Computed values

| formula | symmetry | case | theory | atomic volume [Å3/atom] | measured |
|---|---|---|---|---|---|
| rhombohedral Zr2B | R-3m, #166 | - | HSE12s | 17 | - |
| rhombohedral SnMn2CdO6 | R3, #146 | - | PET-OMat-S (machine-learned potential) | 12 | - |
| trigonal MnSeF | P3m1, #156 | - | LDA | 16 | - |
| hexagonal InPtSc | P-62m, #189 | - | r2SCAN | 19 | - |
| trigonal GaSnCsCl6 | P312, #149 | - | r2SCAN | 35 | - |
| cubic Ni5Nb | F-43m, #216 | under 6 GPa | r2SCAN+rVV10 | 11 | - |
| orthorhombic RuTiSi2 | Pmn21, #31 | - | r2SCAN | 14 | - |
| tetragonal Pb2CsF5 | I4/mmm, #139 | +0.8% [100] uniaxial strain | PET-MAD-S 1.6+D3(BJ) (machine-learned potential) | 19 | - |
| tetragonal ZnKRbO2 | I4mm, #107 | - | r2SCAN | 22 | - |
| orthorhombic Mo3Nb5 | Pmm2, #25 | - | r2SCAN | 17 | - |
| rhombohedral Sn4PdCo2 | R-3m, #166 | - | PBEsol | 18 | - |
| rhombohedral RuFeRb2O6 | R3m, #160 | - | MACE-MPA-0 (machine-learned potential) | 17 | - |
| trigonal Al3CuLu2 | P3m1, #156 | - | MACE-MPA-0 (machine-learned potential) | 19 | - |
| bct In | - | +1% [001] uniaxial strain | BLYP | 32 | unstrained In (I4/mmm): volume 26.14 Å³/atom (diffraction) |
| hexagonal PbBaSe2 | P63/mmc, #194 | - | LDA | 31 | - |
| rhombohedral HfSi5C6 | R3, #146 | biaxial ε∥ = +1.5%, (0001) plane | PBEsol | 11 | - |